Simulation summary

Formula, Symmetry, Case, measured, Theory, V/N [Å3/atom]
tetragonal RbNaTa2O6, P4/mmm, -, -, DFT (r2SCAN), 12.7
tetragonal Na2CN2, I4/mmm, -, -, DFT (r2SCAN), 17.2
zinc-blende GaP, F-43m, -, volume 20.24 Å³/atom (diffraction), HSEsol, 19.9
L12 TiZn3, Pm-3m, -, volume 15.20 Å³/atom (diffraction), DFT (r2SCAN), 14.6
V6CrGe, Pm-3, -, -, DFT (r2SCAN), 13.2
Cd3BeS4, Pmn21, -, -, hybrid DFT (HSE06), 22.1
orthorhombic Hf2NbMn3, Amm2, spin-restricted, -, DFT (r2SCAN), 15.3
SrAg2SiS4, I222, -, -, DFT (r2SCAN), 22.0
orthorhombic ZrMoMn, Imma, -, -, DFT (r2SCAN), 17.0
Mg2Ni3O8, C2/m, -, -, r²SCAN+U, 9.6
defect chalcopyrite CdIn2Se4, -, -, -, HSE06+D3, 27.5
hexagonal Pd2BiPo, P-6m2, -, -, DFT (r2SCAN), 23.1
monoclinic Sr2V3O8, C2/m, -, -, r²SCAN+U, 13.1
monoclinic Cd2Zn2Te3Se, C2, -, -, r²SCANh, 30.0
tetragonal SrCaFeO3Cl, P4/nmm, -, -, DFT (r2SCAN), 15.2
Ag2Mo2O7, P-1, -, volume 13.36 Å³/atom (diffraction), DFT (r2SCAN), 13.7